First-principles data

Experimentally, SrCr10O15 (Cmce) has a volume of 10.18 Å³/atom (diffraction). Within r²SCAN+U, SrCr10O15 [Cmce] is found to have a volume per atom of 10.5 A^3/atom.